We ran DFT (PBE) on Ge2SnZr (P-4m2, no. 115) (remark: doubtful) and found that its N(E) within ~0.2 eV of EF is 0.224 states/eV per atom.

When Si4TaTi (Amm2, no. 38) (+1.5% biaxial strain in the (001) plane) is calculated with MACE-MPA-0 (machine-learned potential), the strain energy per atom is 7.662 meV per atom and the average in-plane normal stress (+ tensile, − compressive) is 5.531 GPa.

We ran WC+SOC on CrW2 (P-3m1, no. 164) and found that its N(E) within ~0.2 eV of EF is 0.874 states/eV per atom.

When FeMn12Tm (Fm-3c, no. 226) is calculated with DFT (PBE), the mean atomic volume is 12.2 Å³/atom.

We ran MACE-MPA-0 (machine-learned potential) on RbBiS2 (R-3m) and found that its formation energy per atom is -0.79 eV/atom.

When LaO3Y (P3m1, no. 156) (at 2.5 GPa) is calculated with hybrid DFT (HSE06), the calculated min. direct gap is 5.922 eV.

When BrNbSb (P-6m2, no. 187) (+1% biaxial strain in the (0001) plane) is calculated with MS2, the N(E) within ~0.2 eV of EF is 0.676 states/eV per atom.

We ran revPBE on HfMoN2 (P-6m2, no. 187) and found that its N(E) within ~0.2 eV of EF is 0.638 states/eV per atom.

When MnFePd3Ni3 (P-4m2) is calculated with DFT (PBE), the magnetization M is 1.21 μB per atom.

Experiment gives O2Ti (Pbcn) a = 4.531, b = 5.501, c = 4.906 Å (powder, on the paper's own axes). Experiment gives unstrained O2Ti (srilankite, Pbcn) a density of 4.37 g/cm³. We ran DFT (PBEsol) on O2Ti-II (Pbcn, no. 60) (-1% biaxial strain in the (001) plane) and found that its a is 4.492 Å, its length of lattice vector b is 5.445 Å, its c-axis lattice parameter is 4.930 Å, its ρ_calc is 4.399 g cm⁻³, its average nearest-neighbor distance ⟨dNN⟩ is 1.868 Å and its shortest O–neighbor distance in the first coordination shell is 1.868 Å.

We ran rev-vdW-DF2 on AlBN2 (P3m1, no. 156) and found that its calculated band gap is 1.97 eV.

When rock-salt ScN (Fm-3m) (-1.5% biaxial strain in the (001) plane) is calculated with DFT (PBE), the strain energy per atom is 7.943 meV per atom and the average in-plane normal stress (+ tensile, − compressive) is -7.304 GPa.

When ordered AuCl0.5Br0.5 (P3m1, no. 156) is calculated with DFT (PBE), the ρ_calc is 7.550 g cm⁻³, the c-axis lattice parameter is 23.76 Å and the ⟨d⟩ from the Au site to its 4 NNs is 2.697 Å.

When ordered Ta0.5Nb0.5N (Imm2, no. 44) is calculated with PET-OMAD-S (machine-learned potential) (remark: without LO-TO splitting), the top zone-centre optical mode is 555 1/cm.

When Heusler TiRu2Al (Fm-3m) is calculated with MACE-MPA-0 (machine-learned potential) (remark: without LO-TO splitting), the top zone-centre optical mode is 318 1/cm.

We ran EAM (force field) on FePtNi6 (Pmm2) (remark: without LO-TO splitting) and found that its top zone-centre optical mode is 307 1/cm.

We ran HSE03 on a two-dimensional (2D) nanosheet of Br4Cr4OS3 (+2% biaxial strain in its plane) (remark: doubtful: the step to a band edge, which was taken from another method's bands, may not hold here) and found that its calculated band gap is 1.67 eV.

In the lab, Al3Pt2 (Ni2Al3 type, P-3m1) at ambient pressure shows a = 4.207, c = 5.173 Å (powder XRD with LaB6 standard). In the lab, Al3Pt2 (phase not stated) at ambient pressure shows a density of 9.862 g/cm³ (phase stable below 1794 K, X-ray). We ran DFT (r2SCAN) on Al3Pt2 (P-3m1, no. 164) (at 8 GPa) and found that its a is 4.144 Å, its c-axis lattice parameter is 5.130 Å, its ρ_calc is 10.26 g cm⁻³, its average nearest-neighbor distance ⟨dNN⟩ is 2.477 Å, its shortest Pt–neighbor distance in the first coordination shell is 2.461 Å and its longest Pt bond length in the first coordination shell is 2.939 Å.

When a sheet of SnSb2S2Te2 (+1% biaxial strain in its plane) is calculated with DFT (PBE) (remark: doubtful), the ionization potential is 4.60 eV.

When C2Hf2N3Ti3 (Cm, no. 8) is calculated with SevenNet-0 (machine-learned potential), the bulk modulus is 259 GPa.

When ZrSi2N4 (R3m) is calculated with DFT-LDA, the me* is 0.79 m₀.

We ran DFT (r2SCAN) on BaO6SrTi2 (P4/mmm, no. 123) (+1.5% shear strain between [110] and [001]) (remark: doubtful: the result may have an error that comes from the set-up or the analysis) and found that its me* is 0.64 m₀.

When AlTa (P-6m2, no. 187) is calculated with AM05, the mean atomic volume is 16.8 Å³/atom.

When As3CsO6Zn (R3, no. 146) is calculated with DFT (PBEsol), the me* is 0.88 m₀.

When Pb4Se7Sn3 (R3m, no. 160) is calculated with MACE-MPA-0 (machine-learned potential) (remark: without LO-TO splitting), the top zone-centre optical mode is 168 1/cm.

We ran DFT (PBEsol) on wurtzite Si0.5Ge0.5 (P6_3mc, no. 186) (-1.6% biaxial strain in the (0001) plane) and found that its softest optical mode frequency at q = 0 (negative if unstable) is 68.46 1/cm.

When CuPt-ordered InP0.5As0.5 is calculated with PET-OMat-S+D3(BJ) (machine-learned potential), the bulk modulus is 59 GPa.

When a two-dimensional (2D) nanosheet of BiS6Sb3 is calculated with DFT-LDA, the a is 3.854 Å, the length of lattice vector b is 6.715 Å, the average nearest-neighbor distance ⟨dNN⟩ is 2.640 Å, the thickness t measured between outermost atomic centres is 6.485 Å, the shortest S–neighbor distance in the first coordination shell is 2.536 Å and the longest S bond length in the first coordination shell is 2.969 Å.

We ran DFT-LDA on Ge2MnNi2 (Cmcm, no. 63) (remark: doubtful) and found that its a is 3.960 Å, its length of lattice vector b is 6.671 Å, its c-axis lattice parameter is 9.616 Å, its ρ_calc is 8.304 g cm⁻³, its average nearest-neighbor distance ⟨dNN⟩ is 2.309 Å and its shortest Mn–neighbor distance in the first coordination shell is 2.545 Å.

When westerveldite (AsFe) (+1.5% biaxial strain in the (100) plane) is calculated with DFT (PBE), the magnetization M is 0.00 μB per atom.

When CdS2Sn (P4/mmm, no. 123) (+3% uniaxial strain along [100]) is calculated with DFT (r2SCAN), the N(E) within ~0.2 eV of EF is 0.157 states/eV per atom, the Fermi velocity averaged over the Fermi surface is 6.802 10⁵ m/s, the strain energy per atom is 3.800 meV per atom and the σ_uniaxial (tensile > 0) is 1.999 GPa.

When LaAl7N8 (P4/mmm) is calculated with PET-OMat-S (machine-learned potential), the formation energy per atom is -0.94 eV/atom.